First-principles data

Formula, Space group, Case, Theory, Remark, Result, observed
SnNi3, I4/mmm, -3% isotropic strain within the (110) plane, PBEsol, -, volume per atom 12.2 Å³ per atom, unstrained SnNi3 (Fm-3m): volume = 13.37 Å³/atom (diffraction)
Sc2O2S, P-3m1, -, WC, doubtful: it includes the strain energy of another functional's geometry, formation energy -3.14 eV per atom, "Sc2O2S (hexagonal, P63/mmc): formation enthalpy = -1828 kJ/mol, or -3.789 eV/atom (298 K)"
AlGa2PtLa, Imm2, -, SevenNet-l3i5 (machine-learned potential), -, lowest zone-centre optic mode frequency (negative when imaginary) 46.52 cm^-1, -
Cu2Mg2Ba3As4, P-3m1, -, HSE06, -, volume per atom 26.1 Å³ per atom, -
ordered Sn0.5Ge0.25Si0.25, Cm, -, PET-MAD-S 1.6 (machine-learned potential), -, lowest zone-centre optic mode frequency (negative when imaginary) 45.12 cm^-1, -
Ni3Ir, Pm-3m, -, PBEsol, -, electron-phonon resistivity at 300 K 7.4 uOhm cm, -
Ca2La4Sn2AsN, I4/mmm, -, HSE06, without LO-TO splitting, highest phonon wavenumber at q = 0 (without LO–TO splitting) 364 cm^-1, -
La4Te3SeS2, Pm, -, HSE06+D3(BJ), -, arithmetic mean of the Voigt and Reuss shear moduli 16.11 GPa; VRH-averaged elastic modulus E 41.74 GPa; max. Γ phonon freq. (computed cell) 223.0 cm^-1; energy relative to the composition-weighted average of La2Te2S and La2Se2S in their R-3m forms 4.322 meV atom⁻¹; VRH Poisson's ratio 0.296, -